When Ge7Sn3 (space group Imm2) is calculated with PET-OMat-S (machine-learned potential), the modulus of rigidity (Hill average) is 32.62 GPa, the isotropic Young's modulus in the Voigt–Reuss–Hill (VRH) scheme is 79.91 GPa, the highest zone-center phonon frequency of the computed cell is 257.1 cm^-1, the ν (Hill average) is 0.225, the calculated Vickers hardness (empirical relation) is 4.926 GPa and the polycrystalline P-wave velocity is 4.194 km/s.
When Al₃ScO₆ (space group No. 146) is calculated with rigid-ion Morse (force field), the modulus of rigidity (Hill average) is 111.8 GPa, the isotropic Young's modulus in the Voigt–Reuss–Hill (VRH) scheme is 291.8 GPa, the highest zone-center phonon frequency of the computed cell is 877.8 cm^-1, the mixing energy relative to Sc₂O₃ and Al₂O₃ in the R-3c structure is 87.48 meV/atom, the ν (Hill average) is 0.305 and the polycrystalline P-wave velocity is 9.976 km/s.
When Nb₂TaGe₆ (space group No. 21) is calculated with PET-MAD-S 1.6 (machine-learned potential), the modulus of rigidity (Hill average) is 115.9 GPa, the isotropic Young's modulus in the Voigt–Reuss–Hill (VRH) scheme is 272.2 GPa, the highest zone-center phonon frequency of the computed cell is 252.9 cm^-1 and the mixing energy relative to TaGe₂ and NbGe₂ in the P6222 structure is 0.065 meV/atom.
We ran PET-OMat-S (machine-learned potential) on Cu₂NiCo (space group No. 8) and found that its modulus of rigidity (Hill average) is 70.60 GPa, its isotropic Young's modulus in the Voigt–Reuss–Hill (VRH) scheme is 186.1 GPa and its ν (Hill average) is 0.318.
We ran MACE-MPA-0 (machine-learned potential) on SnSi (space group No. 44) and found that its modulus of rigidity (Hill average) is 18.18 GPa, its isotropic Young's modulus in the Voigt–Reuss–Hill (VRH) scheme is 49.20 GPa and its alloy formation energy referenced to the I4/mmm phases of silicon and tin is 124.6 meV/atom.
We ran DFT (PBEsol) on MoW2O9 (space group Cmmm) and found that its modulus of rigidity (Hill average) is 113.8 GPa, its isotropic Young's modulus in the Voigt–Reuss–Hill (VRH) scheme is 282.2 GPa and its highest zone-center phonon frequency of the computed cell is 960.4 cm^-1.
We ran PET-MAD-S 1.6 (machine-learned potential) on NbTiCN (space group No. 123) and found that its modulus of rigidity (Hill average) is 163.0 GPa, its isotropic Young's modulus in the Voigt–Reuss–Hill (VRH) scheme is 402.5 GPa, its C11 is 451.0 GPa, its C12 is 193.2 GPa, its C13 is 100.1 GPa and its C33 is 586.7 GPa. In the lab, NbTiCN (alloy, Fm-3m) shows a Young's modulus of 460 GPa (sound velocity).
When TiZrSrBaO₆ (space group No. 216) is calculated with DFT (PBEsol), the modulus of rigidity (Hill average) is 101.3 GPa, the isotropic Young's modulus in the Voigt–Reuss–Hill (VRH) scheme is 254.2 GPa, the ν (Hill average) is 0.255, the polycrystalline P-wave velocity is 7.314 km/s, the polycrystalline transverse sound velocity is 4.196 km/s and the elastic Debye temperature θD is 586.1 K.
When Ge4SnSiN8 (space group R3m) is calculated with PET-MAD-S 1.6 (machine-learned potential), the modulus of rigidity (Hill average) is 168.8 GPa, the isotropic Young's modulus in the Voigt–Reuss–Hill (VRH) scheme is 408.9 GPa, the C11 is 488.7 GPa, the C12 is 128.1 GPa, the C13 is 92.31 GPa and the C33 is 523.5 GPa.
When Ge₃Si₃N₈ (space group No. 9) is calculated with DFT (PBE), the modulus of rigidity (Hill average) is 107.5 GPa and the isotropic Young's modulus in the Voigt–Reuss–Hill (VRH) scheme is 271.4 GPa.
When Sn2Ge3 (space group Cm) is calculated with GFN1-xTB (tight binding), the modulus of rigidity (Hill average) is 22.91 GPa, the isotropic Young's modulus in the Voigt–Reuss–Hill (VRH) scheme is 61.41 GPa, the ν (Hill average) is 0.340 and the calculated Vickers hardness (empirical relation) is 3.459 GPa.
When Zn₅MgO₆ (space group No. 146) is calculated with MACE-MPA-0+D3(BJ) (machine-learned potential), the modulus of rigidity (Hill average) is 39.75 GPa, the isotropic Young's modulus in the Voigt–Reuss–Hill (VRH) scheme is 108.8 GPa, the C11 is 197.7 GPa, the C12 is 120.0 GPa, the C13 is 102.4 GPa and the C33 is 201.4 GPa.